Formula	Space group	Case	Functional	Remark	Result	lab value
Al3BP4	R3m, no. 160	fixed Al3BAs4 cell	PBE0	-	theoretical band gap 2.34 eV	-
La2AgCuSi2	P-6m2, no. 187	-	WC	-	formation energy -0.58 eV/atom	-
cubic spinel CdIn2O4	-	(111) in-plane biaxial strain of +2.4%	MACE-MPA-0 (machine-learned potential)	-	lowest optical phonon at the zone centre (negative if imaginary) 76.34 cm⁻¹	-
VNbMoP3	R3, no. 146	(0001) in-plane biaxial strain of +0.8%	r²SCAN	-	lowest optical phonon at the zone centre (negative if imaginary) 199.2 cm⁻¹	-
Cu2GaBS4	I-4, no. 82	-	r2SCAN+SOC	-	volume 16.2 Å³/atom	-
BiSbSe2Te	P21/m	at 3 GPa	rVV10	without LO-TO splitting	highest zone-center phonon frequency 178 cm-1	BiSbSe2Te (alloy, R-3m) at ambient pressure: highest zone-centre phonon = 186.6 cm⁻¹ (5 K, Raman)
YIrPO	P4/nmm, no. 129	-	GGA-PBEsol	-	formation energy -2.03 eV/atom	-
Ca4AsSbO	I4mm, no. 107	-	HSE	-	mean electron effective mass 0.26 m_e	-
Sc2Si3Ge	R-3m	-	GGA-PBEsol	-	resistivity times mean free path, ρλ (along c) 9.952 10⁻¹⁶ Ω m²	-
tetragonal MoGe2	-	-	GGA-PBEsol	-	lowest optical phonon at the zone centre (negative if imaginary) 192.9 cm⁻¹	-
HfIrCu	Cmcm, no. 63	(010) in-plane biaxial strain of -1.6%	PET-OMat-S (machine-learned potential)	without LO-TO splitting	highest zone-center phonon frequency 261 cm-1	-
InGa2P3	P3m1, no. 156	(0001) in-plane biaxial strain of -1.6%	DD-PBE0	-	theoretical smallest direct gap 1.594 eV	-
MgCdZn2	I4/mmm, no. 139	-	r²SCAN	-	resistivity times mean free path, ρλ (along c) 7.457 10⁻¹⁶ Ω m²	-
half-Heusler ZrRhSb	-	-	vdW-DF3-opt1	-	theoretical band gap 1.20 eV	-
In2GaN2As	P3m1	on the lattice of In2AlN2As	r²SCAN	without LO-TO splitting	highest zone-center phonon frequency 629 cm-1	-
Pd3Pt5In4	P-1, no. 2	-	SevenNet-0 (machine-learned potential)	-	shear modulus (Hill average) 30.19 GPa; Young's modulus (Hill average) 85.08 GPa; highest zone-centre vibration of the computed cell 164.1 cm⁻¹; energy of mixing from Pd2In and Pt2In in the C2/m structure -18.91 meV/atom; Poisson's ratio (Hill average) 0.409; longitudinal speed of sound in a polycrystal 3.727 km/s	-
Ti2V3Pd	R-3m, no. 166	-	HSE	-	density of states within about 0.2 eV of the Fermi level 0.584 states/eV per atom	-
Sr2CuO3	Immm, no. 71	uniaxially strained by -2% along [001]	r²SCAN	-	lattice constant a 3.528 Å; lattice constant b 3.958 Å; lattice constant c 12.34 Å; density 5.530 g/cm³; mean distance to the nearest neighbour 2.100 Å; shortest distance from Cu to its first shell of neighbours 1.909 Å	Sr2CuO3 (orthorhombic chain cuprate, Immm): a = 12.72, b = 3.904, c = 3.496 Å (powder X-ray diffraction, on the paper's own axes)
BaAlSb2O8	P-3m1, no. 164	-	HSE	-	density of states within about 0.4 eV of the Fermi level 0.603 states/eV per atom	-
Hf5Pd3	P4/mmm	-	HSE	-	density of states within about 0.2 eV of the Fermi level 0.536 states/eV per atom; shear modulus (Hill average) 51.45 GPa; Young's modulus (Hill average) 137.5 GPa; elastic constant C11 223.6 GPa; elastic constant C12 96.19 GPa; elastic constant C13 112.6 GPa	-
K3GeSe3	C2/m, no. 12	(010) in-plane biaxial strain of -3.6%	GGA-PBEsol	-	volume 29.5 Å³/atom	-
CaHfGa	P4/nmm, no. 129	-	GGA-PBEsol	without LO-TO splitting	highest zone-center phonon frequency 184 cm-1	-
Cs2SnCl2I2	I4/mmm, no. 139	-	GGA-PBEsol	doubtful	mean electronic relative permittivity 4.870; long-wavelength refractive index (mean over directions) 2.207	-
V2AlC MAX phase	-	-	r2SCAN+D3(BJ)-ATM	-	density of states within about 0.2 eV of the Fermi level 0.535 states/eV per atom	-
La3Y3Bi3TeSe2	Cm, no. 8	-	HSE	-	formation energy -1.57 eV/atom	-
Zr4CN	Cmmm, no. 65	-	GGA-PBEsol	-	density of states within about 0.2 eV of the Fermi level 0.628 states/eV per atom	-
In4GaN5	Imm2	-	PET-OMat-S (machine-learned potential)	-	formation energy -0.05 eV/atom	-
Y6BiO12	R-3, no. 148	(11-20) in-plane biaxial strain of -1.5%	r²SCAN	-	lattice constant c 9.201 Å; density 5.955 g/cm³; mean distance to the nearest neighbour 2.169 Å; shortest distance from O to its first shell of neighbours 2.082 Å; longest distance from O to its first shell of neighbours 2.353 Å; strain normal to the (11-20) plane 1.393 %	-
RbCaH2F	P4/mmm, no. 123	-	HSE	-	lowest optical phonon at the zone centre (negative if imaginary) 66.79 cm⁻¹	-
Cr2Se3S	Cm	-	HSE	doubtful: the cells may be in different spin or electronic states, so their differences needn't come from the stated change	net magnetic moment 0.00 μB/atom	-
TaPtAl	F-43m, no. 216	-	GGA-PBEsol	-	hole mass (harmonic mean over directions) 0.206 m_e; shear modulus (Hill average) 84.26 GPa; Young's modulus (Hill average) 220.0 GPa; elastic constant C11 274.0 GPa; elastic constant C12 145.8 GPa	-
VWCu2	Cmmm, no. 65	fixed VWIr2 cell	HISS+SOC	-	theoretical band gap 0.00 eV	-